Within HSE06 hybrid DFT, K3LiAg2As2 (C2/m) is found to have a V/N of 28.2 Å^3/atom. CrCl₂·2H₂O (C2/m) was studied in r2SCAN+U+rVV10, where its V/N equals 12.5 Å^3/atom. SrBe₅N₄ (strontium beryllium nitride) (I4̄) was studied in r2SCAN meta-GGA, where its V/N equals 8.1 Å^3/atom. (C₄H₈O₄)Cl₂ (P1̄) was studied in r2SCAN+D4, where its V/N equals 10.7 Å^3/atom. Mn2 O1 Se1 (I4̄2d) was studied in BEEF-vdW, where its V/N equals 18.0 Å^3/atom. Er1 F1 O1 (P4/nmm) was studied in r2SCAN meta-GGA, where its V/N equals 11.2 Å^3/atom. B2 P4 Ta3 W3 (Amm2) (NSP calculation) was studied in DFT (PBE), where its V/N equals 13.8 Å^3/atom. Within r2SCANh, Cs2PdAu2(CN)4 (P-1) is found to have a V/N of 22.8 Å^3/atom. Within r2SCAN meta-GGA, B1 Cs1 Na2 O3 (Pmmn) is found to have a V/N of 14.4 Å^3/atom. In experiments on it, the volume is 14.52 Å³/atom (diffraction). Within r2SCAN meta-GGA, Ca₂Fe₃NiAs₄ (calcium iron nickel arsenide) (Ibam) is found to have a V/N of 18.1 Å^3/atom. FePdSn₂O₆ (iron palladium tin oxide) (Cmmm) was studied in r2SCAN+U, where its V/N equals 12.1 Å^3/atom. Within r2SCAN meta-GGA, Cs2 F2 O4 Os1 (R3) is found to have a V/N of 23.8 Å^3/atom. BeUN₂ (beryllium uranium nitride) (I4̄2d) was studied in DFT (PBE), where its V/N equals 10.9 Å^3/atom. CoNiP₄ (cobalt nickel phosphide) (P2₁/c) was studied in r2SCAN meta-GGA, where its V/N equals 13.3 Å^3/atom. Within r2SCAN+U+rVV10, Cl2 Cs3 F4 Fe1 (P4/mmm) is found to have a V/N of 23.1 Å^3/atom. LiZnSbO3 (P-1) was studied in r2SCAN+U, where its V/N equals 15.0 Å^3/atom. Within r2SCAN+U, MnFeF₆ (manganese iron fluoride) (C2/m) is found to have a V/N of 17.4 Å^3/atom. Within DFT (PBE), Sc2Cu2Be15 (C2/m) is found to have a V/N of 10.0 Å^3/atom. LuHfO2N (Pnma) was studied in r2SCAN+rVV10, where its V/N equals 11.4 Å^3/atom. Within r2SCANh, Ca3 N1 P1 (Pnma) is found to have a V/N of 20.9 Å^3/atom. In the lab, Ca3 N1 P1 (Pm-3m) shows a volume of 21.16 Å³/atom (diffraction). Er2CuGe4O12 (P-1) was studied in DFT (PBE), where its V/N equals 13.5 Å^3/atom. As measured, it has a volume of 13.07 Å³/atom (diffraction). Within r2SCAN+rVV10, AgFeCl6 (P-1) is found to have a V/N of 23.6 Å^3/atom. Na₃TaS₄ (sodium tantalum sulfide) (P4̄3n) was studied in r2SCAN+rVV10, where its V/N equals 25.6 Å^3/atom. Within DFT (PBEsol), CaCd2P2 (P-3m1) is found to have a V/N of 21.6 Å^3/atom. As measured, it has a volume of 22.28 Å³/atom (diffraction). Within DFT (PBE), the Dy-Pd-Ga compound DyPd₂Ga (Pnma) is found to have a V/N of 18.5 Å^3/atom. Within r2SCAN meta-GGA, the Lu-Ni-Sn compound Lu₂Ni₂Sn (Immm) is found to have a V/N of 18.6 Å^3/atom. Within r2SCAN meta-GGA, K₂VCoAs₂ (potassium vanadium cobalt arsenide) (P4̄m2) is found to have a V/N of 29.0 Å^3/atom. Al1 As1 Mg1 Se1 (P3m1) was studied in HSE06 hybrid DFT, where its V/N equals 22.2 Å^3/atom. the Ta-Os compound TaOs (P4/nmm) was studied in DFT (PBE), where its V/N equals 16.3 Å^3/atom. Chevrel-phase PbMo₆Se₆S₂ was studied in r2SCAN meta-GGA, where its V/N equals 21.0 Å^3/atom. Within r2SCAN+rVV10, Li₂MnVO₄ (lithium manganese vanadium oxide) (Imma) is found to have a V/N of 8.8 Å^3/atom. MnSiN2 (P41212) was studied in r2SCAN meta-GGA, where its V/N equals 11.0 Å^3/atom. In the lab, MnSiN2 (Pna21) shows a volume of 10.89 Å³/atom (diffraction).